Calculated properties

With r2SCAN, we obtain for BaCu₂TiTe₄ (space group P3₁21, trigonal) a K_0 of 40 GPa.
Calculations on MgRu2Ir3 (space group P4mm) with r2SCAN yield a K_0 of 259 GPa.
Calculations on La₃Ga₂AlCr₂O₁₂ (space group P1, triclinic) with r2SCAN yield a K_0 of 182 GPa.
With r2SCAN, we obtain for UCo (space group I213) a K_0 of 211 GPa.
Calculations on CaTiSiF2 (space group P3m1) with r2SCAN yield a K_0 of 81 GPa.
With r2SCAN, we obtain for MgHf2CoNi2Sb3 (space group P3m1) a K_0 of 124 GPa.
Calculations on Li₄MoO₅ (space group C2/c, monoclinic) with r²SCAN+U yield a K_0 of 79 GPa.
With r²SCAN+rVV10, we obtain for r-boron monosulfide a K_0 of 60 GPa. Experiment gives it a bulk modulus of 42.2 GPa (rhombohedral r-BS, powder, 300 K, synchrotron X-ray diffraction in diamond anvil cell).
With r2SCAN, we obtain for HgZn₂Se₃ (space group Cmc2₁, orthorhombic) a K_0 of 60 GPa.
With r2SCAN, we obtain for DyMg3Ni8 (space group R3m) a K_0 of 136 GPa.
With r2SCAN, we obtain for KTiSiO4F (space group Pna21) a K_0 of 79 GPa.
Calculations on TiMoB₂C (space group R3m, rhombohedral) with PBEsol yield a K_0 of 297 GPa.
With r²SCAN+U, we obtain for SrMn(CO₃)₂ (space group P3̄1c, trigonal) a K_0 of 87 GPa.
With r2SCAN, we obtain for Ca3Mg2Cu2As4 (space group P-3m1) a K_0 of 63 GPa.
With r2SCAN, we obtain for TiMo2 (space group I4/mmm) a K_0 of 203 GPa.
With r²SCAN+U, we obtain for orthorhombic tungsten dioxide (space group Pnma, orthorhombic) a K_0 of 239 GPa.
With r2SCAN, we obtain for Ge₄O₃S₅ (space group P2, monoclinic) a K_0 of 28 GPa.
Calculations on Sc₄NiB₆ (space group Cmmm, orthorhombic) with r2SCAN yield a K_0 of 168 GPa.
Calculations on ScTaIr2BiSb (space group I-4) with r2SCAN yield a K_0 of 156 GPa.
Calculations on PbLa2S4 (space group I-42d) with r2SCAN yield a K_0 of 68 GPa.
With r2SCAN, we obtain for PtAg3 (space group Pm-3m) a K_0 of 137 GPa.
Calculations on MgCu₃ (space group P6₃/mmc, hexagonal) with r2SCAN yield a K_0 of 108 GPa.
Calculations on Sc2Pd4PbGe (space group P4/mmm) with r2SCAN yield a K_0 of 130 GPa.
With r²SCAN+U, we obtain for Cu₆SnO₈ (space group Fm3̄m, cubic) a K_0 of 149 GPa.
Calculations on CuMoO₂ (space group R3̄m, rhombohedral) with r²SCAN+U yield a K_0 of 149 GPa.
Calculations on SnGeS2 (space group Pmc21) with r²SCAN+rVV10 yield a K_0 of 33 GPa.
With r2SCAN, we obtain for Ag₄SO₄ (space group I4̄2m, tetragonal) a K_0 of 71 GPa.
With PBEsol, we obtain for Hf₂TiInB₄ (space group P6̄m2, hexagonal) a K_0 of 186 GPa.
With r2SCAN, we obtain for Sc₆TeO₁₂ (space group R3̄, rhombohedral) a K_0 of 113 GPa.
Calculations on TiV2C3 (space group C2/m) with r2SCAN yield a K_0 of 302 GPa.
With r2SCAN, we obtain for InTaO4 (space group I41md) a K_0 of 212 GPa. In the lab, InTaO4 (wolframite, P2/c) shows a bulk modulus of 179 GPa.
With r²SCAN+rVV10, we obtain for cubic perovskite BaMoO₃ (space group Pm3̄m, cubic) a K_0 of 190 GPa.